Computed values

* TlGaTe2 (thallium gallium telluride) (I4/mcm): rev-vdW-DF2 computed energy band gap 0.23 eV; vs experimental value: band gap 0.84 eV (thermal gap from electrical transport)
* YbAs (ytterbium arsenide) (Fm-3m): r²SCANh computed energy band gap 0.00 eV; vs experimental value: band gap 0 eV (a metal, no gap)
* chalcopyrite zinc germanium arsenide: HSE06 hybrid DFT computed energy band gap 0.98 eV; vs experimental value: band gap 1.15 eV (chalcopyrite, at Γ)
* CrBr3 (R-3): LAK computed energy band gap 2.25 eV; vs experimental value: optical gap 1.68 eV (4.2 K, optical absorption)
* Ca2ZnSi2O7 (P-42_1m): r²SCAN+rVV10 computed energy band gap 4.68 eV
* zinc blende aluminum phosphide, r2SCAN-optimized structure: G₀W₀@r²SCAN computed energy band gap 2.72 eV; vs experimental value: band gap 2.45 eV (300 K)
* Ba3Bi2TeO9 (P-3c1), r2SCAN-optimized structure: B3LYP computed energy band gap 3.62 eV
* Pb2O3 (lead sesquioxide) (P2_1/c), r2SCAN-optimized structure: HSE06 with spin-orbit coupling computed energy band gap 1.97 eV
* Li2ZnSnSe4 (Pc): HSE06 hybrid DFT computed energy band gap 2.62 eV; vs experimental value: band gap 1.87 eV (monoclinic)
* HgCdSBr (Cmmm): B3LYP computed energy band gap 0.00 eV; vs experimental value: HgCdSBr (orthorhombic): band gap 2.41 eV
* NaCl-type potassium bromide, structure relaxed with r2SCAN+rVV10: mTASK computed energy band gap 9.15 eV; vs experimental value: band gap 7.4 eV
* alpha-V2O5 (Pmmn), on the r2SCAN+rVV10 structure: mBJ computed energy band gap 2.62 eV; vs experimental value: optical gap 2.08 eV (orthorhombic Pmmn, powder, 300 K, UV-vis diffuse reflectance)